Calculated properties

Calculations on cubic NiSeSi (P2₁3) with GGA-PBE yield an enthalpy of formation of -0.29 eV per atom. Calculations on LiCuTe (R-3m) with rev-vdW-DF2 yield an enthalpy of formation of -0.45 eV per atom. Calculations on orthorhombic NaMnVO₄ (sodium manganese vanadium oxide) (Pnma) with r²SCAN+U+rVV10 yield a total magnetic moment per atom of 0.00 μ_B/atom. With r²SCAN, we obtain for IrZn (P63/mmc) an enthalpy of formation of -0.20 eV per atom. Calculations on FrCaBr3 (Pm-3m) with HSEsol yield a theoretical electronic band gap of 5.36 eV. With HSE06, we obtain for SnO (P213) a theoretical smallest valence-to-conduction band separation at the same k-point of 2.81 eV. In experiments on SnO (P4/nmm), the smallest direct gap is 2.27 eV. Calculations on BaSO4 (Pnma) with a learned potential yield a ΔE from this crystal to the lowest-energy alternative found by structure search (both optimized with a machine-learned interatomic potential) of 37 meV per atom. With G0W0 with spin-orbit coupling, we obtain for trigonal Cs₂NaLuCl₆ (cesium sodium lutetium chloride) (P3̄m1) a theoretical electronic band gap of 8.44 eV. With r²SCAN+rVV10, we obtain for monoclinic RbCu₂AuTe₂ (rubidium copper gold telluride) (C2/m) an incompressibility of 37 GPa. With r²SCAN, we obtain for orthorhombic Ca₃MnS₄ (calcium manganese sulfide) (Cmmm) a ρ_calc of 2.91 g/cm³, an energy above the convex hull of competing phases of 54 meV per atom and an energy of cohesion of 4.73 eV per atom. Calculations on RbLa2F7 (P-3m1) with r²SCAN+rVV10 yield a cell volume per atom of 15.8 Å3/atom. Calculations on orthorhombic CoHK₂O₅V (Ama2) with r²SCAN+U yield a cell volume per atom of 16.7 Å3/atom. With HSE06, we obtain for Rb3Lu(PO4)2 (P-3m1) a theoretical smallest valence-to-conduction band separation at the same k-point of 6.72 eV. With GGA-PBE, we obtain for rhombohedral Ba₃Os₂O₉ (barium osmium oxide) (R3m) a total magnetic moment per atom of 0.00 μ_B/atom. Calculations on tetragonal NdMnZnGe₂ (neodymium manganese zinc germanide) (I4̄m2) with r²SCAN yield a ρ_calc of 7.21 g/cm³, an energy above the convex hull of competing phases of 3 meV per atom and a total DOS at the Fermi energy of 0.32 per eV per atom. Calculations on CsC6P (C2/m) with r²SCAN+rVV10 yield an enthalpy of formation of -0.06 eV per atom. Calculations on orthorhombic BGaLi₂O₄ (C222₁) with r²SCAN yield an enthalpy of formation of -2.36 eV per atom. With HSE06, we obtain for rock-salt CsCl (Fm-3m) a theoretical electronic band gap of 6.17 eV. As measured, CsCl (Pm-3m) has a band gap of 8.3 eV. Calculations on KAu3S2 (P-3m1) (element: K) with r²SCAN, harmonic yield a r2SCAN-calculated lowest optical vibrational frequency at Γ (minus sign for imaginary modes) of 43 cm^-1, a r2SCAN maximum zone-center phonon frequency without the nonanalytic correction of 337 cm^-1, a min. cell-doubling phonon freq. (r2SCAN, imaginary as negative) of 13 cm^-1, a largest imaginary phonon frequency (r2SCAN, given as negative, 0 if none) of 0 cm^-1, a r²SCAN maximum phonon frequency ω_max of 340 cm^-1 and a centre of gravity of the r²SCAN vibrational density of states of 133 cm^-1. Calculations on rhombohedral LaY₄N₅ (lanthanum yttrium nitride) (R3̄m) with r²SCAN yield an energy above the convex hull of competing phases of 29 meV per atom. Calculations on LiNbN2 (P21/m) with r²SCAN+rVV10 yield a cell volume per atom of 10.4 Å3/atom. With HSE06, we obtain for Na2ZnIn2S5 (P-1) a theoretical electronic band gap of 2.41 eV. Calculations on monoclinic BeN₃PZn (Cc) with r²SCAN yield a ρ_calc of 4.52 g/cm³, an energy above the convex hull of competing phases of 13 meV per atom and an energy of cohesion of 4.68 eV per atom. With r²SCAN+rVV10, we obtain for monoclinic Li₃YBr₆ (lithium yttrium bromide) (C2/m) a total magnetic moment per atom of 0.00 μ_B/atom.